tetragonal YBaSb in P4/nmm / HSE12s+SOC / theoretical band gap: 0.00 eV
Ag3Zn in I4/mmm / HSE06 / theoretical band gap: 0.00 eV
hexagonal GaInO3 / DD-r²SCANH / theoretical band gap: 4.36 eV; vs measured: GaInO3 (β-Ga2O3 type, C2/m): band gap 3.3 eV (approximate)
trigonal AlGa3In2As6 in P3m1 / sX-LDA / theoretical band gap: 0.56 eV
BaCaS2 in P63/mmc / WC / theoretical band gap: 1.88 eV
trigonal ZnCdBe2S4 in P3m1 / PBEsol / theoretical band gap: 1.88 eV
trigonal RhAgCs2Cl6 in P-3m1 / vdW-DF3-opt2 / theoretical band gap: 1.23 eV
orthorhombic Mo4SiCN2 in Pmm2 / HSE06 / theoretical band gap: 0.00 eV
hexagonal strontium monotelluride (SrTe) in P6_3/mmc, +1.2% [11-20] uniaxial strain / revPBE0 / theoretical band gap: 3.31 eV; vs measured: unstrained SrTe (Fm-3m): smallest direct gap 3.6 eV (optical spectroscopy)
tetragonal HfYGe in P4/nmm / vdW-DF-cx / theoretical band gap: 0.00 eV
monoclinic ZnMnCl2 in C2/m / WC (remark: doubtful: so small a gap may close between the k-points) / theoretical band gap: 0.02 eV
SrAl2Ga2S7 in P-1 / r²SCAN+rVV10 / theoretical band gap: 2.70 eV
tetragonal Al5Ni4Ti in P4/mmm / OFR2 / theoretical band gap: 0.00 eV
tetragonal Pd5NiTi2 in I4/mmm / r²SCAN+rVV10 / theoretical band gap: 0.00 eV
rhombohedral In2Zn3O6 in R3m, +3% (0001) biaxial strain / r2SCAN / theoretical band gap: 1.05 eV; vs measured: unstrained In2Zn3O6 (lamellar, wurtzite-type ZnO slabs interspersed with InO3 lamella, R-3m): band gap 2.6 eV
orthorhombic Ga2Au3B in Pmm2 / r²SCAN-L / theoretical band gap: 0.00 eV
rhombohedral PtNiF6 in R-3 / PBEsol+SOC / theoretical band gap: 0.95 eV
cubic IrVSb in F-43m, 2.5 GPa / HSE06 / theoretical band gap: 0.00 eV
kesterite copper zinc tin sulphide / GW (G0W0 from r²SCAN) / theoretical band gap: 0.85 eV
scheelite strontium tungsten oxide in I4_1/a / HLE17 / theoretical band gap: 4.49 eV
tetragonal Al2S2Te in I4_1md / GW (G0W0 from r²SCAN) / theoretical band gap: 4.24 eV
tetragonal SnGa2Te in I-42d / LDA / theoretical band gap: 0.00 eV
hexagonal LuSH in P-6m2, lattice fixed to that of YSH / r2SCAN / theoretical band gap: 1.93 eV
Ag4S3O3 in P1, +2% biaxial strain in the (100) plane / LAK / theoretical band gap: 0.25 eV
wakefieldite (yttrium vanadate) / GW (G0W0 from r²SCAN) / theoretical band gap: 5.11 eV; vs measured: band gap 3.7 eV (phosphor host, Eu activated)
monoclinic Ti2Ta2CN3 in Pm, lattice fixed to that of Ta2W2CN3 / r2SCAN / theoretical band gap: 0.00 eV
monoclinic ZnCsSbBr4Cl2 in C2 / r2SCAN / theoretical band gap: 3.34 eV
rhombohedral V2WS6 in R-3 / vdW-DF / theoretical band gap: 0.00 eV
rhombohedral silver thioaluminate (AgAlS2) in R-3m / r2SCAN / theoretical band gap: 2.15 eV; vs measured: AgAlS2 (I-42d): band gap 3.19 eV (the energy of the direct band-edge exciton, at 300 K, by thermoreflectance spectroscopy, on a single crystal)
Rb2TeCl2Br4 in I4/m / revPBE0 / theoretical band gap: 3.70 eV
rhombohedral Ge8Si7C in R3m / optB88-vdW / theoretical band gap: 0.00 eV
cubic Pt3V in Pm-3m / HSE06 / theoretical band gap: 0.00 eV